DFT results

r2SCAN meta-GGA predicts that Ti2RhPtCuAgAl2 (space group I-4) has a cell volume per atom of 14.7 Å³/atom. PET-MAD-S 1.6 (machine-learned potential) gives a v_C[0] center (next to 3 Ti and 3 W) in rhombohedral Ti2WTa2C5 (space group R3m) (vs. pure elements, 40 atoms/cell) an E_f of 0.10 eV. GGA-PBEsol gives a Pt_Sc[0] center in tetragonal Sc2VPt9 (space group P4/mmm) (24-atom supercell) an average outward displacement of the defect's nearest neighbors of 0.003 Å and a displacement d_max of the most displaced host atom of 0.107 Å. GGA-PBEsol predicts that the (110) surface of orthorhombic RhSn4 (space group Ccce) (slab thickness = 11.1 Å) has a workfunction of 4.23 eV. r2SCAN meta-GGA predicts that the (110) surface of orthorhombic SnSTe (space group Imma) (slab thickness = 11.1 Å) (remark: doubtful: this method may have relaxed the cell to another structure than the given one) has an EA of 5.18 eV. optB88-vdW predicts that the (100) surface of monoclinic Pd4Au2Cu5 (space group C2/m) (slab thickness = 19.2 Å) has a workfunction of 4.87 eV. r2SCAN meta-GGA predicts that Gd2Ge2O7 (space group P1) has a maximum local spin moment of 6.934 Bohr magnetons. r2SCAN meta-GGA predicts that a P_In[0] center in tetragonal InGa3P4 (space group P-4m2) (32-atom supercell) has a calculated maximum gap around the Fermi energy of 0.545 eV and a calculated HOMO-LUMO gap of 0.385 eV. B3PW91 gives tetragonal In3GaP4 (space group P-4m2) a calculated maximum gap around the Fermi energy of 1.838 eV and a calculated HOMO-LUMO gap of 1.838 eV. In the lab, In0.75Ga0.25P (P63mc) shows a band gap of 1.6 eV (nanostructure, 10 K, photoluminescence assigned to band-to-band emission). HISS gives tetragonal SrNi2Ge2 (space group I4/mmm) a calculated E_gap of 0.00 eV. As measured, it has a band gap of 0 eV (ThCr2Si2 type, a metal, no gap). r2SCAN+rVV10 gives a Co_Fe[0] center in tetragonal Fe2IrCo5 (space group I4/mmm) (vs. pure elements, 32 atoms/cell) an E_f of 0.40 eV. r2SCAN meta-GGA predicts that a neutral Ni-on-Si antisite in Y2NiSi3 (space group P6/mmm) (24-atom cell) has an average outward displacement of the defect's nearest neighbors of -0.052 Å and a displacement d_max of the most displaced host atom of 0.079 Å. sX-LDA gives the (100) surface of orthorhombic Zn5S3Se2 (space group Imm2) (slab thickness = 7.7 Å) a calculated minimum direct band gap of 3.115 eV. r2SCAN meta-GGA gives a v_S[0] center in tetragonal FeNi2S4 (space group I41/amd) (28-atom supercell) (remark: doubtful) a density of states within about 0.4 eV of the Fermi energy of 0.400 states/eV per atom, a DOS spin polarization near EF of -40.89 %, a total magnetization of the cell of 7.145 Bohr magnetons and a maximum local spin moment of 3.149 Bohr magnetons. r2SCAN meta-GGA predicts that a v_La[0] center in rhombohedral La3Y5S8 (space group R-3m) (32-atom supercell) has a density of states within about 0.4 eV of the Fermi energy of 0.420 states/eV per atom. SevenNet-l3i5 (machine-learned potential) gives tetragonal Pt3AuZn4 (space group P4/mmm) a cell volume per atom of 15.1 Å³/atom. SevenNet-0 (machine-learned potential) gives a neutral In vacancy in a sheet of InGeS3 (30-atom cell, from the pure elements) an E_f of 0.81 eV. PET-OMat-S (machine-learned potential) gives rhombohedral SrAu6Ge (space group R-3m) a minimum optical phonon frequency ω_min at the Γ point (imaginary modes negative) of 32.60 cm-1. GGA-PBEsol gives the (10-10) surface of hexagonal Mg3La3IrPd2 (space group P-62m) (slab thickness = 6.5 Å) an E_surf of 1.04 J/m^2. PET-MAD-S 1.6 (machine-learned potential) gives rock salt calcium telluride an isotropic shear modulus μ (Hill approximation) of 26.51 GPa, a Young's modulus (Voigt–Reuss–Hill average) of 65.25 GPa, a c11 of 89.06 GPa, a c12 of 16.06 GPa, a c44 of 21.35 GPa and a ν (Hill average) of 0.231. HISS+SOC gives the (110) surface of cubic CaYAuSn (space group F-43m) (slab thickness = 5.2 Å) a calculated E_gap of 0.53 eV. HSE06 hybrid DFT predicts that the (010) surface of monoclinic Ge4S2SeTe (space group P21/m) (slab thickness = 5.9 Å) has a calculated E_gap of 0.93 eV. PBEsol+D3(BJ) gives monoclinic Cu4Cd2Si2Te3Se5 (space group Cm) a calculated E_gap of 0.00 eV. r2SCAN+rVV10 predicts that a Rh_Sc[0] center in tetragonal ScRh2NiB (space group P4/mmm) (30-atom supercell) has a density of states within about 0.4 eV of the Fermi energy of 0.474 states/eV per atom, a DOS spin polarization near EF of -30.17 %, a total magnetization of the cell of 3.606 Bohr magnetons and a maximum local spin moment of 1.758 Bohr magnetons. DFT-LDA predicts that a sheet of HBiSe2O6 (space group Cc) (3 layers) (remark: doubtful) has an EA of 2.73 eV. EV93 predicts that the (100) surface of Fe3Co (space group P4/nmm) (8.4 Å film) has a calculated E_gap of 0.00 eV. HSE06 hybrid DFT predicts that C substituting for B in RuB2 (space group Pmmn) (1 in 16) (remark: doubtful: it includes the strain energy of another functional's geometry) has a substitution energy of 2.19 eV. r2SCAN meta-GGA predicts that the (10-10) surface of hexagonal Ni3Sn (space group P63/mmc) (slab thickness = 13.6 Å) has a calculated E_gap of 0.00 eV. As measured, bulk Ni3Sn (P63/mmc) has a band gap of 0 eV (a metal, no gap). OFR2 predicts that a v_Al[0] center (14-fold site) in tetragonal RuRh2Al3 (space group P4/mmm) (vs. pure elements, 24 atoms/cell) (remark: doubtful: it includes the strain energy of another functional's geometry) has an E_f of 4.10 eV. HSE06 hybrid DFT predicts that trigonal Ti12Al2SnPb (space group P3m1) has a density of states within about 0.4 eV of the Fermi energy of 0.609 states/eV per atom and a mixing energy relative to Ti6AlSn and Ti6AlPb in the P-3m1 structure of 0.899 meV per atom. GGA-PBEsol gives In2AuCoSb2 (space group R-3m) (remark: without LO-TO splitting) an ω_max(Γ) of 226 cm-1. BLYP gives the (100) surface of orthorhombic ZrNb2VN4 (space group Imm2) (slab thickness = 7.4 Å) (remark: doubtful: it includes the strain energy of another functional's geometry) an E_surf of 2.08 J/m^2.